Calculated properties

the (010) Ga2AlAsSb2 surface (Imm2) (8.5-Å-thick slab) was studied in DFT (PBEsol), where its ionization potential equals 4.7 eV.

Within vdW-DF-cx, the (110) chalcopyrite ZnSnP2 surface (7.9-Å-thick slab) is found to have an ionization potential of 5.1 eV. Measurements on ZnSnP2 (I-42d) find an ionisation energy of 5.2 eV.

Within PBE+D3, an ultrathin sheet of Ga6TeS5 (remark: doubtful) is found to have an ionization potential of 6.2 eV.

Within BLYP, the (100) surface of GeSi5 (I-4m2) (5.9 Å film, hydrogen-capped) is found to have an ionization potential of 4.6 eV.

Within HSE06 hybrid DFT, an ultrathin sheet of PtS2 is found to have an ionization potential of 7.0 eV.

the (110) zinc-blende Si0.5Ge0.5 surface (film thickness: 17.8 Å, termination: H) was studied in DFT (PBE), where its ionization potential equals 4.5 eV.

the (10-10) ordered Ge0.75Si0.25 surface (P63mc) (film thickness: 3.4 Å, termination: H) was studied in DFT (PBEsol), where its ionization potential equals 4.9 eV.

Within AM05, a (001) slab of ZnP2 (thickness ≈ 14 Å) is found to have an ionization potential of 4.8 eV.